RbMoF6 (R-3): calculated and measured properties

Formation energy: calculated: r2SCAN+rVV10 -2.93 eV/atom; HSE06 -2.782 eV/atom; PBEsol -2.677 eV/atom; r2SCAN -2.905 eV/atom | lab: -2099 kJ/mol, or -2.719 eV/atom (formation enthalpy, 298 K, alkaline hypochlorite hydrolysis calorimetry)
Lattice constant a: calculated: r2SCAN 7.631 Å | lab: 7.63 Å (powder X-ray diffraction)
Lattice constant c: calculated: r2SCAN 7.597 Å | lab: 7.79 Å (powder X-ray diffraction)